Computed values

r2SCAN gives AlLa$_2$Ge (P2$_1$/m, No. 11) a mean atomic volume of 28.2 Å3/atom.
r2SCAN predicts that Al$_9$Ir$_3$Hf$_2$ (Cmcm, No. 63) has a mean atomic volume of 15.6 Å3/atom.
r2SCAN predicts that Sr3Pd3Zn2 (Cmcm) has a mean atomic volume of 23.7 Å3/atom.
r2SCAN+U+rVV10 predicts that MoCs$_2$Br$_2$Cl$_4$ (I4/mmm, No. 139) has a mean atomic volume of 31.2 Å3/atom.
r2SCAN+rVV10 predicts that CdCaCs$_2$Cl$_6$ (Fm-3m, No. 225) has a mean atomic volume of 29.6 Å3/atom.
r2SCAN gives La6CoGe2S14 (P3) a mean atomic volume of 23.6 Å3/atom.
Measurements on CdCu4Er (F-43m) find a volume of 15.40 Å³/atom (diffraction). r2SCAN gives CdCu$_4$Er (F-43m, No. 216) a mean atomic volume of 15.0 Å3/atom.
r2SCAN gives Ni$_4$Y$_3$Gd (Pm, No. 6) a mean atomic volume of 20.1 Å3/atom.